{"formula": "Hf1 Si8 Ta1 Ti2", "sg": "Pm", "case": "under an applied pressure of 6 GPa", "xc": "PET-MAD-S 1.6 (machine-learned potential)", "V/N [Å³ per atom]": 14.2}
{"formula": "Al1 In3 Sb4", "sg": "R3m", "case": "(0001) biaxial strain, ε = +4.5%", "xc": "PET-OMat-S (machine-learned potential)", "V/N [Å³ per atom]": 37.2}
{"formula": "O7 Sr3 Ti1 Zr1", "sg": "I4mm", "xc": "DFT-PBE", "V/N [Å³ per atom]": 14.5}
{"formula": "cuprostibite (dicopper antimonide)", "case": "(001) biaxial strain, ε = -0.75%", "lab value": "unstrained Cu2Sb (P4/nmm): volume = 16.28 Å³/atom (diffraction)", "xc": "DFT-PBE", "V/N [Å³ per atom]": 16.5}
{"formula": "half-Heusler MnPtSn", "sg": "F-43m", "case": "+2% biaxial strain in the (111) plane", "lab value": "unstrained MnPtSn (F-43m): volume = 20.48 Å³/atom (diffraction)", "xc": "SevenNet-0 (machine-learned potential)", "V/N [Å³ per atom]": 20.3}
{"formula": "Pb2Si", "sg": "Imm2", "case": "-1.5% uniaxial strain along [100]", "xc": "DFT (LDA)", "V/N [Å³ per atom]": 32.5}
{"formula": "Al4 As1 P3", "sg": "Pmm2", "xc": "DFT-PBEsol", "V/N [Å³ per atom]": 21.1}
{"formula": "SrSi2 (strontium disilicide)", "sg": "P-3m1", "lab value": "SrSi2 (P4332): volume = 23.04 Å³/atom (diffraction)", "xc": "PET-OMat-S (machine-learned potential)", "V/N [Å³ per atom]": 23.6}
{"formula": "BaSrNb2O6", "sg": "P4/mmm", "xc": "SevenNet-l3i5 (machine-learned potential)", "V/N [Å³ per atom]": 14.0}
{"formula": "N2 Nb1 Ta1", "sg": "P-6m2", "case": "-1% uniaxial deformation along [0001]", "xc": "DFT-PBE", "V/N [Å³ per atom]": 10.8}
{"formula": "As1 Bi1 Ga1 In1", "sg": "Cm", "xc": "DFT-r2SCAN", "V/N [Å³ per atom]": 30.1}
{"formula": "Br1 Cl1 Li2", "sg": "P3m1", "case": "(0001) biaxial strain, ε = +2%", "xc": "revPBE+D3(BJ)", "V/N [Å³ per atom]": 21.9}
{"formula": "TiCu", "sg": "P-6m2", "case": "-2.4% biaxial strain in the (0001) plane", "lab value": "unstrained TiCu (P4/mmm): volume = 14.08 Å³/atom (diffraction)", "xc": "MACE-MPA-0 (machine-learned potential)", "V/N [Å³ per atom]": 14.1}
{"formula": "zinc-blende indium(III) phosphide", "lab value": "volume = 25.41 Å³/atom (diffraction)", "xc": "PET-MAD-S 1.6 (machine-learned potential)", "V/N [Å³ per atom]": 25.7}
{"formula": "Hf1 N3 Ti1 Zr1", "sg": "Imm2", "case": "(001) biaxial strain, ε = -1.5%", "xc": "PET-MAD-S 1.6 (machine-learned potential)", "V/N [Å³ per atom]": 11.0}
{"formula": "β-Ti3Au", "sg": "Pm-3n", "lab value": "volume = 16.54 Å³/atom (diffraction)", "xc": "DFT-r2SCAN", "V/N [Å³ per atom]": 16.5}
{"formula": "WS2", "sg": "P63/mmc", "case": "+1.2% uniaxial strain along [11-20]", "lab value": "unstrained WS2 (P63/mmc): volume = 17.68 Å³/atom (diffraction)", "xc": "MACE-MPA-0+D3(BJ) (machine-learned potential)", "V/N [Å³ per atom]": 18.1}
{"formula": "In1 La1 Pb1", "sg": "I41md", "xc": "DFT-r2SCAN", "V/N [Å³ per atom]": 31.9}
{"formula": "Cd1 Hg5 S6", "sg": "C2", "xc": "DFT-PBE", "V/N [Å³ per atom]": 26.0}
{"formula": "Ag2 I3", "sg": "R-3c", "xc": "PET-MAD-S 1.6 (machine-learned potential)", "V/N [Å³ per atom]": 32.3}
{"formula": "Hf2 Se4 Te2 Ti1", "sg": "P3m1", "case": "(0001) biaxial strain, ε = +1.6%", "xc": "rev-vdW-DF2", "V/N [Å³ per atom]": 26.8}
{"formula": "TaWCo6", "sg": "P4/mmm", "case": "+0.8% biaxial strain in the (001) plane", "xc": "DFT-r2SCAN", "V/N [Å³ per atom]": 11.6}
{"formula": "Pb2 W1", "sg": "P6222", "xc": "MACE-MPA-0 (machine-learned potential)", "V/N [Å³ per atom]": 22.2}
{"formula": "As2 La1 Li1 V1", "sg": "Pmmm", "case": "(100) biaxial strain, ε = +2.4%", "xc": "DFT-PBEsol", "V/N [Å³ per atom]": 19.8}
{"formula": "HfSiSe (hafnium silicon selenide)", "sg": "P4/nmm", "case": "(001) biaxial strain, ε = +2%", "lab value": "unstrained HfSiSe (P4/nmm): volume = 18.27 Å³/atom (diffraction)", "xc": "PET-OMat-S (machine-learned potential)", "V/N [Å³ per atom]": 18.5}
{"formula": "Cd1 S5 Zn4", "sg": "R3m", "case": "(0001) biaxial strain, ε = +1.2%", "xc": "Stillinger-Weber (force field)", "V/N [Å³ per atom]": 21.0}
{"formula": "O9 Pb3 Ti2 Zr1", "sg": "Cmmm", "case": "under an applied pressure of 1.5 GPa", "xc": "DFT-PBEsol", "V/N [Å³ per atom]": 12.7}
{"formula": "PtSTe", "sg": "P3m1", "case": "at 0.5 GPa", "xc": "vdW-DF-cx", "V/N [Å³ per atom]": 20.6}
{"formula": "LuInGa2O6", "sg": "R3", "xc": "DFT-PBEsol", "V/N [Å³ per atom]": 11.5}
{"formula": "FeCoB2", "sg": "P21/m", "case": "-0.75% uniaxial strain along [010]", "xc": "PET-OMat-S (machine-learned potential)", "V/N [Å³ per atom]": 7.8}
{"formula": "Ge2 Mo1 Ni3 Si2", "sg": "Pm", "xc": "PET-OMat-S (machine-learned potential)", "V/N [Å³ per atom]": 13.8}
{"formula": "Fe (iron)", "sg": "I4/mmm", "case": "+2.4% uniaxial deformation along [001]", "lab value": "unstrained Fe (Im-3m): volume = 11.77 Å³/atom (300 K, diffraction)", "xc": "DFT-PBEsol", "V/N [Å³ per atom]": 10.4}